- Al2RuLa3O9 (space group #65): LDA (remark: doubtful) largest spin moment on one atom 0.000 μB
- MnMg (space group #221): LAK calculated band gap 0.00 eV
- SnSi6Ge7 (space group R3), +1.6% biaxial strain in the (0001) plane, other dimensions held: PBE0@PBE calculated smallest direct gap 2.184 eV
- Ga3AsSb2 (space group I-4m2), +2.4% uniaxial strain along [001], other dimensions held: PBEsol mean distance to the nearest neighbour 2.585 Å, shortest distance from Ga to its first shell of neighbours 2.528 Å, longest distance from Ga to its first shell of neighbours 2.646 Å
- ordered In0.5Ga0.5As (space group #156), biaxial ε∥ = -1.5%, (0001) plane: LDA energy relative to the unstrained cell 5.394 meV/atom, mean in-plane stress, positive in tension -2.255 GPa
- Li2Mg4CoAu (space group R-3m): MACE-MPA-0 (machine-learned potential) bulk modulus 48 GPa
- Zn3SSe2 (space group P3m1), +1% uniaxial strain along [1-100], other dimensions held: GW (G0W0 from PBE) calculated band gap 2.32 eV
- CuNaI2 (space group #166): HSE06 calculated smallest direct gap 3.117 eV
- TiNb2CN2 (space group I4mm), -1.6% uniaxial strain along [001]: PBE mean transverse strain 0.261 %
- WRb2I6 (space group #225): PBEsol bulk modulus 14 GPa
- Be3Na2S4 (space group #187): PBEsol mean electron effective mass 0.56 m_e
- Zr2HfSiO8 (space group #12), -2% [100] uniaxial strain: PBEsol mean electron effective mass 0.67 m_e
- half-Heusler CoZrSb, cell parameters taken from ZrCoBi: PBEsol mean distance to the nearest neighbour 2.659 Å, mean distance from the Sb site to its 4 nearest neighbours 2.659 Å
- Ru2TaTi (space group #123), cell parameters taken from TiWRu2: AM05 density of states within about 0.2 eV of the Fermi level 0.766 states/eV per atom, mean Fermi velocity 4.200 10⁵ m/s
- HfWCSn (space group R3m): PBEsol density 12.96 g/cm³, mean distance to the nearest neighbour 2.357 Å, lattice constant a 3.224 Å, lattice constant c 21.05 Å, mean distance from the Sn site to its 6 nearest neighbours 3.016 Å
- HgZn2S3 (space group P3m1), -0.5% biaxial strain in the (0001) plane: Stillinger-Weber (force field) volume 21.4 Å³/atom
- FeLiS2O8 (space group #12), +1.5% equibiaxial strain in (100), other strain components zero: PBEsol largest spin moment on one atom 3.780 μB, energy relative to the unstrained cell 1.655 meV/atom, mean in-plane stress, positive in tension 1.608 GPa; vs measured: unstrained FeLiS2O8 (P21/c): ordered moment 4.33 μB (for Fe, 1.85 K, neutron powder diffraction)
- ordered Mg0.5Zn0.5O (space group #166), uniaxial strain ∥ [0001]: +2%, transverse dimensions constant: r2SCAN energy relative to the unstrained cell 3.994 meV/atom, uniaxial stress, positive in tension 6.697 GPa
- rock-salt AlN, biaxial ε∥ = -1.5%, (110) plane: MEAM (force field) volume 8.4 Å³/atom; vs measured: unstrained AlN (P63mc): volume 10.43 Å³/atom (diffraction)
- Heusler SnCo2Ta: PBEsol lowest optical phonon at the zone centre (negative if imaginary) 116.0 cm⁻¹
- NbNa3S4 (space group #215): WC calculated band gap 2.82 eV
- BaSnS3 (space group P3m1): optB88-vdW calculated band gap 0.00 eV
- AlIn2ScO6 (space group #146), uniaxial strain ∥ [0001]: +2%, transverse dimensions constant: RPBE (remark: doubtful) hole mass (harmonic mean over directions) 2.225 m_e
- Co7GeSi (space group P3m1), at 9 GPa: PBE density of states within about 0.2 eV of the Fermi level 1.076 states/eV per atom, spin polarisation near the Fermi level -58.55 %, largest spin moment on one atom 1.500 μB
- Zn2CdSTe2 (space group #8): r2SCAN+rVV10 mean electron effective mass 0.12 m_e
- GeSiN2O (space group #9), uniaxial strain ∥ [010]: +2%, transverse dimensions constant: GLLB-SC calculated smallest direct gap 6.069 eV
- Sr3ReH7 (space group P63/mmc), +3% uniaxial strain along [0001]: RPBE mean electron effective mass 1.06 m_e
- CrMo2NbN4 (space group #10): PBE lattice constant a 4.921 Å, lattice constant b 2.864 Å, lattice constant c 5.587 Å, density 8.283 g/cm³, mean distance to the nearest neighbour 2.129 Å, β of the conventional cell 90.20 °
- rock-salt ZrN (space group #225), biaxial ε∥ = +4.5%, (110) plane: RPBE (remark: without LO-TO splitting) highest zone-center phonon frequency 441 cm-1
- L12 Ni3Si: PBEsol mean Fermi velocity 1.677 10⁵ m/s
- VTaO5 (space group #6), at 3 GPa: PBE hole mass (harmonic mean over directions) 1.914 m_e
- rock-salt TiC (space group #225): PBEsol bulk modulus 267 GPa; vs measured: bulk modulus 240 GPa